DFT results

Q: What does hybrid DFT (HSE06) give for TiZn2Si (P4/mmm, No. 123)?
A: The elastic constant C13 is 66.38 GPa, the elastic constant C33 is 217.5 GPa, the elastic constant C44 is 84.80 GPa, the Poisson's ratio (Hill average) is 0.230, the longitudinal speed of sound in a polycrystal is 6.203 km/s and the transverse speed of sound in a polycrystal is 3.674 km/s.

Task: estimate the DFT-LDA result for Co2Cu2Al (I4/mmm, No. 139).
Answer: magnetic moment 0.21 μB/atom

Task: estimate the r2SCAN+SOC result for Ru3Zn (P4/mmm, No. 123) (in the Co3Zn lattice).
Answer: calculated band gap 0.00 eV

Task: estimate the PET-OMat-S (machine-learned potential) result for TiRhCuGa (F-43m, No. 216) (-1.2% biaxial strain parallel to (111)) (remark: without LO-TO splitting).
Answer: highest zone-center phonon 236 cm-1

Q: What does hybrid DFT (HSE06) give for AlBN2 (P3m1) (+1% biaxial strain in the (0001) plane, other dimensions held)?
A: The calculated band gap is 5.73 eV.

Q: What does MACE-MPA-0 (machine-learned potential) give for ordered Pt2Si0.5Ge0.5 (Imma, No. 74)?
A: The volume is 15.7 Å³/atom.

Task: estimate the PET-MAD-S 1.6 (machine-learned potential) result for ottemannite (ditin trisulfide) (under uniaxial strain of +1% in the [010] direction).
Answer: volume 24.7 Å³/atom
In the lab, unstrained Sn2S3 (Pnma) shows a volume of 23.34 Å³/atom (diffraction).

Q: What does hybrid DFT (HSE06) give for MoV2N (P4/nmm)?
A: The volume is 11.4 Å³/atom.

Task: estimate the DFT (r2SCAN) result for SbAsN6 (R3, No. 146) (under uniaxial strain of +1% in the [11-20] direction) (remark: doubtful).
Answer: static dielectric constant 13.3

Q: What does DFT (r2SCAN) give for rutile iridium(IV) oxide?
A: The resistivity at 300 K is 8.5 μΩ cm.
Experiment gives it a resistivity of 50 μΩ cm (300 K).

Task: estimate the r2SCAN+D3(BJ)-ATM+SOC result for Ge4S5Se3 (Pm).
Answer: volume 21.2 Å³/atom

Q: What does DFT (PBEsol) give for BaMgSe2 (P4/mmm, No. 123)?
A: The volume is 29.2 Å³/atom.